Within AM05, LiBS2 in R3m (at 4 GPa) is found to have a directionally averaged hole effective mass (harmonic mean) of 0.791 m_e.
NbW3S8 in P-6m2 was studied in GFN1-xTB (tight binding), where its c33 equals 86.14 GPa, its c44 equals 6.49 GPa and its Hill-averaged Poisson ratio equals 0.301.
Within DFT-PBE, rhombohedral PbCdSTe in R3m, No. 160 is found to have a bulk modulus B0 of 42 GPa.
trigonal Y3ScO6 in P3m1, No. 156 (using the La3ScO6 cell parameters) was studied in DFT-r2SCAN (remark: doubtful), where its directionally averaged hole effective mass (harmonic mean) equals 1.339 m_e.
A two-dimensional crystal of NiOCl was studied in DFT-PBEsol, where its work function equals 5.98 eV.
Ti4C3 in R3m (+1% uniaxial strain along [0001]) was studied in MEAM (force field) (remark: doubtful: it relaxed to a cell whose proportions differ from the given one's by over 8%), where its average volume per atom equals 12.1 Å3/atom.
Within DFT-PBEsol, monoclinic PtPdGeSi in Pm, No. 6 ((010) biaxial strain, ε∥ = +3%, ε⊥ = 0) is found to have a density of states N(E) averaged over approximately EF ± 0.2 eV of 0.275 states/eV per atom, an energy relative to the unstrained structure of 28.56 meV/atom and a direction-averaged in-plane stress σip (positive for tension) of 8.977 GPa.
monoclinic YScAlInN4 in Cm, No. 8 (uniaxial [001] strain of -2.4%) was studied in DFT-r2SCAN, where its directionally averaged hole effective mass (harmonic mean) equals 0.674 m_e, its energy relative to the unstrained structure equals 3.067 meV/atom and its uniaxial stress (tension positive) equals -3.142 GPa.
Within MS2, Ta3W2C5 in C2/m (on the lattice of Ta3Nb2C5) is found to have a density of states N(E) averaged over approximately EF ± 0.2 eV of 0.365 states/eV per atom.
Within DFT-PBEsol, cubic Cs3Sb in Fm-3m, No. 225 (at 2 GPa) is found to have a theoretical VBM–CBM gap of 0.71 eV. When Cs3Sb (alloy, Fd-3m) at ambient pressure is measured, the band gap is 1.6 eV (300 K).
Within DFT-PBEsol, FeCoGa2 in P4/mmm (-1.2% uniaxial strain along [110]) is found to have a total magnetic moment per atom of 0.09 μ_B/atom.
strontianite (SrCO3) in Pnma, No. 62 was studied in DFT-PBE (remark: doubtful), where its directionally averaged hole effective mass (harmonic mean) equals 1.931 m_e.
hexagonal WPCl in P-6m2, No. 187 was studied in r²SCAN+rVV10, where its density of states N(E) averaged over approximately EF ± 0.2 eV equals 0.621 states/eV per atom.
monoclinic CdMnSe2 in Pm, No. 6 was studied in DFT (LDA), where its total magnetic moment per atom equals 0.00 μ_B/atom.
Within DFT-r2SCAN, a two-dimensional crystal of GeSb2Te4 (remark: doubtful) is found to have an electron affinity (EA) of 4.14 eV.
tetragonal Sr2AsF in P4/mmm, No. 123 (-3% isotropic strain within the (001) plane) was studied in DFT (LDA), where its energy relative to the unstrained structure equals 24.24 meV/atom and its direction-averaged in-plane stress σip (positive for tension) equals -5.587 GPa.
Within optB86b-vdW, cubic In4PN3 in P-43m, No. 215 is found to have a hardness (Vickers, empirical estimate) of 6.064 GPa, a speed of sound (longitudinal, polycrystalline) of 5.068 km s⁻¹, a vt (polycrystal) of 2.561 km s⁻¹ and a θD from elastic constants of 325.9 K.
Within HSE06@PBE, CsNaH2 in R-3m is found to have a theoretical VBM–CBM gap of 3.14 eV.
rock-salt HfN was studied in SCAN, where its bulk modulus B0 equals 293 GPa. As measured, it has a bulk modulus of 306 GPa (rock salt, from single-crystal elastic constants).
Within DFT-r2SCAN, IrRhAl2 in P4/mmm is found to have a unit cell dimension a of 2.984 Å, a lattice parameter c of 5.977 Å, a mass per unit volume of 10.89 g/cm3, an avg. NN distance rNN of 2.581 Å, a shortest Ir nearest-neighbour distance of 2.595 Å and a maximum first-shell bond length around iridium of 2.595 Å.
rhombohedral In4GaP3As2 in R3m, No. 160 was studied in PBE+D3, where its minimum optical phonon frequency ω_min at the Γ point (imaginary modes negative) equals 32.39 cm-1.
hexagonal Cr4AlSnC2 in P-6m2, No. 187 (-1.2% isotropic strain within the (0001) plane) was studied in PBE+D2, where its density of states N(E) averaged over approximately EF ± 0.2 eV equals 0.886 states/eV per atom, its degree of spin polarisation around EF equals -9.10 % and its largest local magnetic moment (spin contribution) equals 0.423 μB.
orthorhombic HfNb3O8 in Cmmm, No. 65 was studied in MACE-MPA-0 (machine-learned potential), where its bulk modulus B0 equals 225 GPa.
monoclinic IrMnS4 in P21/c, No. 14 was studied in DFT (LDA) (remark: doubtful), where its density of states N(E) averaged over approximately EF ± 0.4 eV equals 0.167 states/eV per atom.